Simulation summary

When Li2In3 intermetallic (P4/m, #83) is calculated with PBEsol, the atomic volume is 20.7 Å³/atom.

We ran r2SCAN on RbLu2F7 (rubidium lutetium fluoride) (C2/c, #15) and found that its atomic volume is 15.8 Å³/atom.

When Cs2PtCl4 (Cmcm) is measured, the volume is 37.50 Å³/atom (diffraction). When Cs2PtCl4 (cesium platinum chloride) (P4/mmm, #123) is calculated with r2SCAN+rVV10, the atomic volume is 35.5 Å³/atom.

When InAlSnCl6 (Pna21) is calculated with r2SCAN, the atomic volume is 30.5 Å³/atom.

We ran r2SCAN+U on ScCrF5 (scandium chromium fluoride) (C2/c, #15) and found that its atomic volume is 13.6 Å³/atom.

We ran vdW-DF-cx on PbSn2Br2F4 (C2/m, #12) and found that its atomic volume is 21.0 Å³/atom.

Measurements on Zn2As2O7 (C2/c) find a volume of 12.13 Å³/atom (240 K, diffraction). When Zn2As2O7 (C2/m, #12) is calculated with r2SCAN+rVV10, the atomic volume is 11.8 Å³/atom.

When K2Ni4P3 (Amm2) is calculated with r2SCAN+rVV10, the atomic volume is 19.3 Å³/atom.

Measurements on PdBi2 (I4/mmm) find a volume of 24.46 Å³/atom (diffraction). We ran r2SCAN+rVV10 on tetragonal PdBi2 and found that its atomic volume is 24.6 Å³/atom.

When Cs2MnF5 (P4/mmm) is calculated with HSE06, the atomic volume is 22.4 Å³/atom.

When Sc2Au2Pb (P4/mbm) is calculated with r2SCAN, the atomic volume is 21.0 Å³/atom.

We ran r2SCAN on NaCo2B2 (sodium cobalt boride) (I4/mmm, #139) and found that its atomic volume is 12.7 Å³/atom.

When Ag2NiPdF6 (silver nickel palladium fluoride) (R-3, #148) is calculated with r2SCAN, the atomic volume is 13.0 Å³/atom.

We ran r2SCAN on ZrCoGa5 intermetallic (P4/mmm, #123) and found that its atomic volume is 15.8 Å³/atom.

When NaHf2N3 (Immm) is calculated with r2SCAN, the atomic volume is 11.9 Å³/atom.

We ran r2SCAN on CdMn4Fe3O12 (cadmium manganese iron oxide) (Im-3, #204) and found that its atomic volume is 9.7 Å³/atom.